First-principles data

crystal	space group	system	method	remark	volume [Å³ per atom]	lab value
BiIn3O12Sb4	P1, No. 1	-	r²SCAN	-	17.9	-
BeCd3S2Se2	R3m, No. 160	-	MS-PBEl	-	24.6	-
Fe2Ni	C2/m	-	MEAM (force field)	-	11.7	-
zinc-blende BP	F-43m, No. 216	-0.8% [001] uniaxial strain	GFN1-xTB (tight binding)	-	11.9	unstrained BP (F-43m): volume = 11.77 Å³/atom (diffraction)
SnC	P42/mnm	-	r2SCAN+D3(BJ)-ATM	-	16.7	-
BaPdHgGa	R3m	-	r2SCAN+SOC	-	26.0	-
Cu2RuW	Cmcm, No. 63	-	GGA-PBEsol	-	13.0	-
VCuPd2	P4/mmm	-	DFT-LDA	-	13.0	-
Ni4PtAl5	P4/mmm	-	r2SCAN-L	-	12.4	-
BiLi2NbO6	R-3, No. 148	-	SevenNet-0 (machine-learned potential)	-	11.8	-
cubic Al3Ti	-	+0.5% [110] uniaxial strain	r²SCAN	-	15.5	-
Ir2NiPt	I-4m2, No. 119	under biaxial strain of +1.5% in the (001) plane	vdW-DF-cx	-	13.7	-
CdGeP2	P-4m2, No. 115	-	optB86b-vdW	-	22.9	CdGeP2 (I-42d): volume = 22.15 Å³/atom (diffraction)
Cl3K	R-3m, No. 166	-	DFT-LDA	-	35.3	-
AlNiTa	P-6m2, No. 187	-	MACE-MPA-0 (machine-learned potential)	-	14.4	-
ceria (CeO2)	-	-	r²SCAN	-	13.4	volume = 13.19 Å³/atom (295 K, diffraction)
GeSi2N4	Fd-3m	at 7.5 GPa	PBEsol+D3(BJ)	-	8.5	-
PtNO2F6	Cmmm	at 4.5 GPa	DFT-LDA	doubtful: the run may have ended in a false, metastable or unconverged electronic or spin state	10.4	-
Ca3NbO9Sn2	P-3m1, No. 164	-	AM05	-	13.8	-
NiPSi	F-43m, No. 216	-	DFT-LDA	-	13.1	-
NiPTe	P3m1, No. 156	-	r2SCAN+rVV10	-	18.1	-
RbSr2TaO5	Immm	-	r²SCAN	-	16.2	-
MgBe2Se3	Cc	-	optB86b-vdW	-	20.0	-
RhSn2	I4/mcm, No. 140	under biaxial strain of +2% in the (001) plane	GGA-PBEsol	-	19.9	unstrained RhSn2 (I4/mcm): volume = 19.37 Å³/atom (diffraction)
MgMn2Sc3	P4/mmm, No. 123	-	r²SCAN	doubtful: it relaxed to a cell whose proportions differ from the given one's by over 8%	20.8	-
InGaB2As3Sb	Cm	-	HSEsol	-	19.7	-
Ga	R-3m, No. 166	-	DFT-LDA	-	21.1	Ga (Cmcm): volume = 18.68 Å³/atom (257 K, diffraction)
Hf5Sc	P-62m, No. 189	-	GGA-PBEsol	-	21.7	-
Ag2Pd5Pt	P2/m, No. 10	-	DFT-LDA	-	14.6	-
AlMn2Mo	Fm-3m, No. 225	under biaxial strain of -4.5% in the (001) plane	vdW-DF2	-	12.9	-
C6Si3Ta2Ti	P3m1, No. 156	-	HSE12s	-	11.9	-
TiHfTaSe6	P3m1	-	rVV10	-	23.7	-